Computed values

Mg₆GeO₈ (Fm3̄m, No. 225) was studied in HSE06+D3, where its theoretical least direct gap equals 6.48 eV, its density equals 4.04 g/cm³ and its energy above competing phases equals 18 meV/atom. Within DFT-r2SCAN, zincblende magnesium monosulfide is found to have a lattice thermal conductivity along a at 300 K by the Boltzmann equation in r2SCAN of 43.24 W/(m K), a lattice thermal conductivity along b at 300 K by the Boltzmann equation in r2SCAN of 43.24 W/(m K), a lattice thermal conductivity along c at 300 K by the Boltzmann equation in r2SCAN of 43.24 W/(m K), a free path beyond which half of the heat is carried at 300 K by the Boltzmann equation in r2SCAN of 65.6 nm, a mean lattice thermal conductivity with one isotope of each element at 300 K by the Boltzmann equation in r2SCAN of 45.90 W/(m K) and a share of the heat-carrying phonons' scattering that is by four-phonon collisions at 300 K by the Boltzmann equation in r2SCAN of 11.8 %. the Sc₆Zr₂O(101̄0) surface (P3̄m1, No. 164) was studied in DFT-r2SCAN, where its surface energy equals 1.38 J/m². Within DFT-HSE06, ferroelectric lithium metatantalate (R3c, No. 161) is found to have a theoretical band gap of 5.40 eV. In the lab, LiTaO3 (R3c) shows a band gap of 4.53 eV (powder, diffuse reflectance). Within r2SCANh, Pb₃SnTe₄ (Cmmm, No. 65) is found to have a formation energy of -0.45 eV per atom. Within r2SCAN+U, LiAl(CO₃)₂ (R3̄, No. 148) is found to have a lattice thermal conductivity along a at 300 K by the Boltzmann equation in r2SCAN+U of 14.28 W/(m K), a lattice thermal conductivity along b at 300 K by the Boltzmann equation in r2SCAN+U of 14.28 W/(m K), a lattice thermal conductivity along c at 300 K by the Boltzmann equation in r2SCAN+U of 4.69 W/(m K), a lattice thermal conductivity in its best direction at 300 K by the Boltzmann equation in r2SCAN+U of 14.28 W/(m K), a free path beyond which half of the heat is carried at 300 K by the Boltzmann equation in r2SCAN+U of 21.1 nm and a mean lattice thermal conductivity with one isotope of each element at 300 K by the Boltzmann equation in r2SCAN+U of 11.14 W/(m K). Within r2SCAN+rVV10, Cs₃PdF₅ (P4/mbm, No. 127) is found to have a highest vibration at Γ, without the longitudinal shift of 534 cm⁻¹. Within DFT-r2SCAN, Hf₄C₃ (C2/m, No. 12) is found to have a volume of 14.3 Å³ per atom.